Computed values

compound; space group; case; method; remark; average volume per atom [A^3/atom]; measured
La4ScSbSe2; P2/m; -; PBEsol; -; 29.6; -
PdSn3; Pmmn, No. 59; -0.5% (001) biaxial strain; PBEsol; -; 22.7; unstrained PdSn3 (Cmce): volume = 22.60 Å³/atom (diffraction)
GeLi2S4Zn; I-42m, No. 121; -; SevenNet-l3i5 (machine-learned potential); -; 20.2; GeLi2S4Zn (Pc): volume = 19.84 Å³/atom (296 K, diffraction)
GeI3; R-3, No. 148; -; PET-OMat-S+D3(BJ) (machine-learned potential); -; 41.8; -
BaLaAgS3; Cmcm; -; MACE-MPA-0 (machine-learned potential); -; 26.7; -
Ge4HfMo2Zr3; Amm2, No. 38; -; PET-OMat-S (machine-learned potential); -; 17.9; -
Cr5NiSe8; P2/m, No. 10; -; PBEsol; doubtful; 17.9; -
Al5As2BNP3; Pm, No. 6; +1% (100) biaxial strain; PET-MAD-S 1.6 (machine-learned potential); -; 18.0; -
C10H6As4S4; Fmmm, No. 69; -; HSE06+D3(BJ); -; 15.9; -
F6HgKLiRb; P4/nmm, No. 129; -; SevenNet-0 (machine-learned potential); -; 15.8; -
SnTe4Y2; Cm, No. 8; -; PET-OMat-S (machine-learned potential); -; 35.5; -
In5GaAlN7; R3m; -; PET-MAD-S 1.6 (machine-learned potential); -; 11.5; -